First-principles data

triclinic C14H12N2Se4 (No. 2) / r2SCAN+D4 / V/N 10.9 Å³ per atom
triclinic Br1 Cl2 I1 (No. 2) / vdW-DF-C09 / V/N 29.4 Å³ per atom
trigonal Se3 Te5 Ti3 V1 (No. 156) / r2SCAN+rVV10 / V/N 25.6 Å³ per atom
orthorhombic Mo1 Nb1 S8 Zr2 (No. 44) / HSE06+D3(BJ) / V/N 19.3 Å³ per atom
monoclinic C1 Ge4 Si4 Sn1 (No. 8) / HSE06 / V/N 19.9 Å³ per atom
orthorhombic Ge2 Ni1 Y1 (No. 63), under biaxial strain of +3% in the (010) plane / PBEsol / V/N 17.8 Å³ per atom
Zr2Ru3CoSi2Ge (Amm2) / PBEsol / V/N 14.7 Å³ per atom
cubic Cd1 Pt4 U1 (No. 216) / r2SCAN (remark: not the ground state; doubtful) / V/N 18.2 Å³ per atom
monoclinic Cd1 Mg2 Se4 Sn1 (No. 12), under biaxial strain of +0.75% in the (010) plane / r2SCAN / V/N 23.1 Å³ per atom
Ru4Rh2NiAl7 (C2/m), at 6 GPa / PBEsol / V/N 12.6 Å³ per atom
tetragonal Ge2 S8 Si1 Sn1 (No. 81) / MACE-MPA-0 (machine-learned potential) / V/N 25.8 Å³ per atom
antiperovskite Lu3AlC / r2SCAN / V/N 21.1 Å³ per atom
Ge13Si3 (R3m) / r2SCAN / V/N 22.3 Å³ per atom
hexagonal Pd1 Si1 Zr1 (No. 189) / PET-OMat-S (machine-learned potential) / V/N 16.7 Å³ per atom
orthorhombic Mo3 V1 (No. 63) / PBEsol / V/N 14.7 Å³ per atom
rhombohedral Mo3 W4 (No. 166), under biaxial strain of -2.4% in the (0001) plane / EAM (force field) / V/N 15.5 Å³ per atom
Cu2Sb-type MnAlGe (P4/nmm), +1% uniaxial strain along [100] / PBEsol / V/N 14.4 Å³ per atom; vs experiment: unstrained MnAlGe (P4/nmm): volume 15.15 Å³/atom (diffraction)
orthorhombic Bi1 Sc3 Se2 (No. 71) / r2SCAN / V/N 22.7 Å³ per atom
monoclinic Pb2 S1 Te1 (No. 12) / PET-OMat-S (machine-learned potential) / V/N 31.0 Å³ per atom
cubic Lu1 Mn6 Se8 (No. 225) / PBEsol (remark: not the ground state) / V/N 28.0 Å³ per atom
monoclinic Si2 Sr3 Zn4 (No. 12), at a pressure of 6 GPa / PBEsol / V/N 20.8 Å³ per atom
tetragonal Fe1 Ti4 (No. 87) / EAM (force field) / V/N 16.2 Å³ per atom
orthorhombic CsPbBr3 (No. 62) / PBEsol / V/N 36.7 Å³ per atom; vs experiment: volume 39.66 Å³/atom (293 K, diffraction)
CuAl (P-6m2) / r2SCAN / V/N 15.5 Å³ per atom; vs experiment: CuAl (C2/m): volume 14.03 Å³/atom (diffraction)
La2AgAs2O (C2/m), -0.8% uniaxial strain along [001] / MACE-MPA-0+D3(BJ) (machine-learned potential) / V/N 21.6 Å³ per atom
cubic Ag1 Co2 Nb1 (No. 221) / LAK / V/N 14.7 Å³ per atom
C7H5Br2NO2 (P-1), +1% uniaxial strain along [010] / r2SCAN+D3(BJ) / V/N 12.1 Å³ per atom; vs experiment: unstrained C7H5Br2NO2 (P-1): volume 12.35 Å³/atom (293 K, diffraction)
rhombohedral Fe2 Sb3 (No. 167), under biaxial strain of -0.75% in the (0001) plane / r2SCAN+rVV10 (remark: doubtful) / V/N 20.4 Å³ per atom
Y2Cr3Al (R-3m) / PET-OMat-S (machine-learned potential) / V/N 18.6 Å³ per atom
rhombohedral Cl6 Sn1 Zn1 (No. 148) / PET-MAD-S 1.6+D3(BJ) (machine-learned potential) / V/N 22.4 Å³ per atom
tetragonal As1 B2 P1 (No. 122), uniaxial strain ∥ [001]: +0.8% / PBEsol / V/N 12.6 Å³ per atom
rhombohedral Cl6 Pb1 Pd1 (No. 166) / BEEF-vdW (remark: doubtful: it relaxed to a cell whose proportions differ from the given one's by over 8%) / V/N 30.5 Å³ per atom